{"formula": "cubic IrSrSi", "sg": "P213", "xc": "DFT-r2SCAN", "lattice constant a [Å]": 6.480}
{"formula": "monoclinic Sn3CdO4", "sg": "P21/m", "xc": "r2SCAN+rVV10", "lattice constant a [Å]": 7.352, "lattice constant b [Å]": 4.014, "lattice constant c [Å]": 9.363}
{"formula": "monoclinic Pd4La3", "sg": "P21/m", "xc": "DFT-r2SCAN", "lattice constant a [Å]": 4.089, "lattice constant b [Å]": 15.22, "lattice constant c [Å]": 5.728}
{"formula": "ZrNb3V8", "sg": "P3m1", "xc": "DFT-r2SCAN", "lattice constant a [Å]": 5.119, "lattice constant c [Å]": 8.139}
{"formula": "Cd3Zn4O7", "sg": "Cm", "case": "Ni substituting for Zn (site 4 of 4), 1 in 8", "xc": "DFT-r2SCAN", "lattice constant a [Å]": 14.43, "lattice constant b [Å]": 3.381, "lattice constant c [Å]": 8.247, "mean distance from the doped site to its 4 nearest neighbours [Å]": 1.967, "change in volume per atom [%]": -0.264}
{"formula": "rhombohedral Zn2AgMg4Sr", "sg": "R-3m", "case": "Au substituting for Ag (AuAg), 1 of 4 replaced", "xc": "DFT-r2SCAN", "lattice constant a [Å]": 4.657, "mean distance from the doped site to its 8 nearest neighbours [Å]": 2.758, "change in volume per atom [%]": -0.066}
{"formula": "TbFe2Si2", "sg": "I4/mmm", "xc": "DFT-PBEsol", "remark": "not the ground state", "lattice constant a [Å]": 3.905, "lattice constant c [Å]": 9.400, "lab value": "a = 3.921, c = 9.953 Å (ThCr2Si2 type)"}
{"formula": "AgZnInSe3", "sg": "Cm", "case": "Pb substituting for In, 1 in 6", "xc": "DFT-r2SCAN", "lattice constant a [Å]": 13.98, "lattice constant b [Å]": 4.188, "lattice constant c [Å]": 6.026, "mean distance from the doped site to its 4 nearest neighbours [Å]": 2.805, "change in volume per atom [%]": 1.312}
{"formula": "L12 AlPt3", "case": "Ga substituting for Al (GaAl), 1 of 8 replaced", "xc": "DFT-r2SCAN", "lattice constant a [Å]": 3.891, "mean distance from the doped site to its 12 nearest neighbours [Å]": 2.766, "change in volume per atom [%]": 0.184}
{"formula": "MgH2OCl2", "sg": "Pnma", "xc": "DFT-HSE06", "lattice constant a [Å]": 8.903, "lattice constant b [Å]": 3.656, "lattice constant c [Å]": 11.50, "density [g/cm³]": 2.010, "mean distance to the nearest neighbour [Å]": 1.619, "shortest distance between two atoms [Å]": 0.971, "lab value": "a = 8.899, b = 3.634, c = 11.398 Å (powder, on the paper's own axes)"}
{"formula": "tetragonal CdF2 (cadmium fluoride)", "sg": "P42/mnm", "xc": "DFT-HSE06", "lattice constant a [Å]": 5.143, "lattice constant c [Å]": 3.519, "density [g/cm³]": 5.368, "mean distance to the nearest neighbour [Å]": 2.231, "shortest distance between two atoms [Å]": 2.231, "lab value": "CdF2 (Fm-3m): density 6.33 g/cm³ (298 K)"}
{"formula": "cubic FeRuTaSc", "sg": "F-43m", "xc": "DFT-PBEsol", "lattice constant a [Å]": 6.190, "density [g/cm³]": 10.72, "mean distance to the nearest neighbour [Å]": 2.680, "shortest distance between two atoms [Å]": 2.680}
{"formula": "monoclinic SnGeSSe3", "sg": "C2/m", "xc": "r2SCAN+D3(BJ)", "lattice constant a [Å]": 25.35, "lattice constant b [Å]": 3.674, "lattice constant c [Å]": 6.347}
{"formula": "monoclinic In6P2As3Sb", "sg": "C2", "xc": "DFT-r2SCAN", "lattice constant a [Å]": 6.116, "lattice constant b [Å]": 18.32, "lattice constant c [Å]": 6.116}
{"formula": "tetragonal Co5Zr4Sc", "sg": "P4/mmm", "xc": "DFT-r2SCAN", "lattice constant a [Å]": 3.200, "lattice constant c [Å]": 15.99, "density [g/cm³]": 7.146, "mean distance to the nearest neighbour [Å]": 2.753, "shortest distance between two atoms [Å]": 2.721}
{"formula": "tetragonal Al2CoS4", "sg": "I41/amd", "case": "As substituting for S (AsS), 1 of 16 replaced", "xc": "DFT-r2SCAN", "remark": "not the ground state", "lattice constant a [Å]": 7.049, "lattice constant c [Å]": 10.05, "mean distance from the doped site to its 4 nearest neighbours [Å]": 2.478, "change in volume per atom [%]": 0.790}
{"formula": "monoclinic Zn2Y3Si4", "sg": "C2/m", "xc": "DFT-r2SCAN", "lattice constant a [Å]": 10.70, "lattice constant b [Å]": 4.070, "lattice constant c [Å]": 8.050, "density [g/cm³]": 4.912, "mean distance to the nearest neighbour [Å]": 2.568, "β of the conventional cell [°]": 100.4}
{"formula": "Ca2SnTe3", "sg": "Immm", "case": "Bi substituting for Sn, 20% Bi", "xc": "DFT-PBEsol", "lattice constant a [Å]": 4.462, "lattice constant c [Å]": 13.40, "change in volume per atom [%]": 0.372}
{"formula": "orthorhombic Cu2MgSiS4", "sg": "Pmn21", "case": "Be substituting for Si (BeSi), 1 of 4 replaced", "xc": "DFT-r2SCAN", "lattice constant a [Å]": 7.462, "lattice constant b [Å]": 6.422, "lattice constant c [Å]": 6.181, "mean distance from the doped site to its 4 nearest neighbours [Å]": 2.106, "change in volume per atom [%]": -0.642}
{"formula": "tetragonal NbTi2Si2", "sg": "P4/mbm", "case": "Sc substituting for Ti (ScTi), 1 of 12 replaced", "xc": "DFT-r2SCAN", "lattice constant a [Å]": 6.719, "lattice constant c [Å]": 3.439, "mean distance from the doped site to its 6 nearest neighbours [Å]": 2.676, "change in volume per atom [%]": 1.198}
{"formula": "Ca2HgI4", "sg": "R-3m", "xc": "r2SCAN+rVV10", "lattice constant a [Å]": 4.436, "lattice constant c [Å]": 49.74, "density [g/cm³]": 4.633, "mean distance to the nearest neighbour [Å]": 3.240, "mean spacing of the layers [Å]": 16.58}
{"formula": "Al5Si", "sg": "P31m", "case": "Ga substituting for Si, 1 in 12", "xc": "DFT-r2SCAN", "remark": "doubtful: the k-mesh, or the interpolation on it, may be too coarse", "lattice constant a [Å]": 4.891, "lattice constant c [Å]": 4.530, "mean distance from the doped site to its 12 nearest neighbours [Å]": 2.840}
{"formula": "triclinic NaBH3", "sg": "P-1", "xc": "DFT-r2SCAN", "lattice constant a [Å]": 4.439, "lattice constant b [Å]": 4.793, "lattice constant c [Å]": 5.487, "density [g/cm³]": 1.303, "mean distance to the nearest neighbour [Å]": 1.444, "shortest distance between two atoms [Å]": 1.236}
{"formula": "α-lead(II) oxide", "case": "Mo substituting for Pb (MoPb), 1 of 16 replaced", "xc": "r2SCAN+rVV10", "lattice constant a [Å]": 3.986, "lattice constant c [Å]": 4.940, "mean distance from the doped site to its 4 nearest neighbours [Å]": 1.999, "change in volume per atom [%]": -1.029}
{"formula": "Y2ScRh3", "sg": "P4/mmm", "case": "Mg substituting for Sc, 1 in 4", "xc": "DFT-r2SCAN", "lattice constant a [Å]": 3.324, "lattice constant c [Å]": 10.12, "mean distance from the doped site to its 8 nearest neighbours [Å]": 2.829, "change in volume per atom [%]": -0.838}
{"formula": "monoclinic AgScF4", "sg": "P21/c", "xc": "DFT-r2SCAN", "lattice constant a [Å]": 5.923, "lattice constant b [Å]": 5.211, "lattice constant c [Å]": 5.623, "density [g/cm³]": 4.439, "mean distance to the nearest neighbour [Å]": 2.052, "β of the conventional cell [°]": 99.45}
{"formula": "tetragonal Al2CoTa", "sg": "P4/mmm", "xc": "DFT-r2SCAN", "lattice constant a [Å]": 2.841, "lattice constant c [Å]": 6.851, "density [g/cm³]": 8.828, "mean distance to the nearest neighbour [Å]": 2.545, "shortest distance between two atoms [Å]": 2.447}
{"formula": "monoclinic Al4PAs3", "sg": "Pm", "xc": "DFT-HSE06", "lattice constant a [Å]": 6.518, "lattice constant b [Å]": 3.971, "lattice constant c [Å]": 6.874}
{"formula": "Ga5Al2Sb7", "sg": "Cm", "case": "Zn substituting for Ga (site 2 of 5), 1 in 15", "xc": "DFT-r2SCAN", "lattice constant a [Å]": 7.523, "lattice constant b [Å]": 4.342, "lattice constant c [Å]": 24.90, "mean distance from the doped site to its 4 nearest neighbours [Å]": 2.622, "change in volume per atom [%]": -0.268}
{"formula": "Ti2VO6", "sg": "C222", "xc": "DFT-r2SCAN", "lattice constant a [Å]": 5.644, "lattice constant b [Å]": 9.880, "lattice constant c [Å]": 6.241}
{"formula": "tetragonal Sn2InMg7", "sg": "I4/mmm", "case": "Bi substituting for Sn (BiSn), dopant: Bi, 25%", "xc": "DFT-r2SCAN", "lattice constant a [Å]": 4.805, "lattice constant c [Å]": 21.53, "mean distance from the doped site to its 8 nearest neighbours [Å]": 3.048, "change in volume per atom [%]": 2.023}
{"formula": "MgIn2", "sg": "C2/c", "case": "Li substituting for Mg, 1 in 8", "xc": "DFT-PBEsol", "lattice constant a [Å]": 6.434, "lattice constant b [Å]": 6.428, "lattice constant c [Å]": 13.87, "mean distance from the doped site to its 12 nearest neighbours [Å]": 3.177, "change in volume per atom [%]": -0.971}